DFT results

With GGA-PBE, we obtain for Mg2SnGeO6 in R3, No. 146 (+1% biaxial strain in the (0001) plane) a lattice constant a of 5.232 Å, a lattice constant c of 13.94 Å, a density of 5.066 g/cm³, a mean distance to the nearest neighbour of 1.987 Å, a shortest distance from Mg to its first shell of neighbours of 2.047 Å and a longest distance from Mg to its first shell of neighbours of 2.259 Å. With GGA-PBE, we obtain for Hf3Ta2NbC6 in C2/m, No. 12 (-1% biaxial strain in the (001) plane) a lattice constant a of 16.56 Å, a lattice constant b of 3.184 Å, a lattice constant c of 5.619 Å, a density of 12.61 g/cm³, a mean distance to the nearest neighbour of 2.249 Å and a shortest distance from Hf to its first shell of neighbours of 2.286 Å. With rev-vdW-DF2, we obtain for SnSi2S in Cm, No. 8 (at 1.5 GPa) a lattice constant a of 15.66 Å, a lattice constant b of 3.236 Å, a lattice constant c of 11.41 Å, a density of 4.051 g/cm³, a mean distance to the nearest neighbour of 2.387 Å and a mean distance from the Sn site to its first shell of neighbours of 3.105 Å. Calculations on HfTa2MoC4 in R3m, No. 160 (+3% uniaxial strain along [1-100]) with r²SCAN yield a lattice constant a of 3.234 Å, a lattice constant c of 30.77 Å, a density of 12.46 g/cm³, a mean distance to the nearest neighbour of 2.229 Å, a shortest distance from Hf to its first shell of neighbours of 2.270 Å and a longest distance from Hf to its first shell of neighbours of 2.322 Å. Calculations on MgCdZn2O4 in Cm, No. 8 with GGA-PBE yield a lattice constant a of 12.28 Å, a lattice constant b of 3.375 Å, a lattice constant c of 5.843 Å, a density of 5.126 g/cm³, a mean distance to the nearest neighbour of 2.021 Å and a β of the conventional cell of 117.6 °. With GGA-PBE, we obtain for ZrTi3Si4 in Pm, No. 6 a lattice constant a of 5.099 Å, a lattice constant b of 3.687 Å, a lattice constant c of 6.672 Å, a density of 4.596 g/cm³, a mean distance to the nearest neighbour of 2.518 Å and a β of the conventional cell of 90.62 °. With GGA-PBEsol, we obtain for Co2AgCu2 in R-3m a lattice constant a of 2.584 Å, a lattice constant c of 31.49 Å, a density of 9.649 g/cm³, a mean distance to the nearest neighbour of 2.476 Å, a shortest distance from Ag to its first shell of neighbours of 2.584 Å and a longest distance from Ag to its first shell of neighbours of 2.736 Å. Calculations on WMoO6 in P4mm (+2% biaxial strain in the (001) plane) with GGA-PBEsol yield a lattice constant a of 5.389 Å, a lattice constant c of 3.924 Å, a density of 5.476 g/cm³, a longest distance from Mo to its first shell of neighbours of 1.918 Å and a strain normal to the (001) plane of -1.586 %. With GGA-PBE, we obtain for Pr6Fe4Pt13 in Im-3m a lattice constant a of 9.698 Å. In experiments on CaV4O9 (P4/n), a = 8.333, c = 5.008 Å (diffraction). Calculations on CaV4O9 in P4/n, No. 85 with PBE+U yield a lattice constant a of 8.427 Å and a lattice constant c of 5.191 Å. Calculations on Li2HfMoO4 in P-6m2, No. 187 with GGA-PBEsol yield a lattice constant a of 2.913 Å, a lattice constant c of 10.47 Å, a density of 7.604 g/cm³ and a mean distance to the nearest neighbour of 2.075 Å. Measurements on CoAl (Pm-3m) find a density of 6.04 g/cm³. Calculations on CoAl in P-3m1 with GGA-PBEsol yield a lattice constant a of 2.665 Å, a lattice constant c of 12.50 Å, a density of 5.568 g/cm³ and a mean distance to the nearest neighbour of 2.487 Å. With GGA-PBE, we obtain for BiPb2SbO6 in P4/mmm (at 4 GPa) a lattice constant a of 5.983 Å, a lattice constant c of 4.301 Å, a density of 9.072 g/cm³, a mean distance to the nearest neighbour of 2.225 Å and a mean distance from the Bi site to its 6 nearest neighbours of 2.228 Å. Calculations on MoReSe4 in P-6m2, No. 187 (at 1.5 GPa) with rev-vdW-DF2 yield a lattice constant a of 3.273 Å, a lattice constant c of 12.67 Å, a density of 8.450 g/cm³, a mean distance to the nearest neighbour of 2.533 Å, a shortest distance from Se to its first shell of neighbours of 2.532 Å and a longest distance from Se to its first shell of neighbours of 2.533 Å. With GGA-PBEsol, we obtain for Nb2TiVSi4 in Pmm2, No. 25 a lattice constant a of 3.269 Å, a lattice constant b of 7.797 Å, a lattice constant c of 4.601 Å, a density of 5.621 g/cm³, a mean distance to the nearest neighbour of 2.558 Å and a shortest distance from V to its first shell of neighbours of 2.511 Å. With rev-vdW-DF2, we obtain for ZnSn2O3 in P4/nmm, No. 129 a lattice constant a of 3.904 Å, a lattice constant c of 13.63 Å, a density of 5.608 g/cm³ and a mean distance to the nearest neighbour of 2.174 Å.